luzonite-type In0.25Ga0.75P was studied in DD-RSH-CAM with spin-orbit coupling, where its theoretical energy gap equals 2.11 eV.
hexagonal CaRh3Si2 (P6/mmm, #191) was studied in r2SCAN meta-GGA, where its theoretical energy gap equals 0.00 eV.
Within r2SCAN meta-GGA, monoclinic Cu2InO4 (C2/m, #12) is found to have a theoretical energy gap of 0.00 eV.
monoclinic SnHPO3 (Cc, #9) was studied in HSE06 hybrid DFT, where its theoretical energy gap equals 4.41 eV.
YMoN2 (Pnma) was studied in r2SCAN meta-GGA, where its theoretical energy gap equals 0.00 eV.
hexagonal GdZnAl (P63/mmc, #194) was studied in r²SCAN+rVV10, where its theoretical energy gap equals 0.00 eV.
Within HSE06 hybrid DFT, monoclinic Li5TiP3 (C2/c, #15) is found to have a theoretical energy gap of 1.27 eV.
Within an optimally tuned hybrid with spin-orbit coupling, rhombohedral Ba4ZrO6 (R-3c, #167) is found to have a theoretical energy gap of 5.24 eV.
Within HSE06 hybrid DFT, tetragonal (XeF2)8(PF5)(IF5)7 (I4, #79) is found to have a theoretical energy gap of 4.70 eV.
Sr2Si5N8 (Pmn21) was studied in r²SCANh, where its theoretical energy gap equals 4.45 eV. Measurements on it find an optical gap of 4.68 eV (at an unstated temperature, by diffuse reflection, on a powder).
Within HSE06 hybrid DFT, orthorhombic CaTi5O11 (Pnma, #62) is found to have a theoretical energy gap of 4.27 eV.
tetragonal Mn2RuSi (I-4m2, #119) was studied in r2SCAN meta-GGA, where its theoretical energy gap equals 0.00 eV.
Within HSEsol, monoclinic Cd8Zn8Te12Se3S (C2, #5) is found to have a theoretical energy gap of 1.70 eV.
Within HSE06 hybrid DFT, orthorhombic Y2(SeO4)3 (Pbcn, #60) is found to have a theoretical energy gap of 6.34 eV.
LiAlTe2 (I-42d) was studied in HSE06 hybrid DFT, where its theoretical energy gap equals 3.12 eV.
Within an optimally tuned hybrid with spin-orbit coupling, triclinic TlSbSeS (P-1, #2) is found to have a theoretical energy gap of 1.24 eV.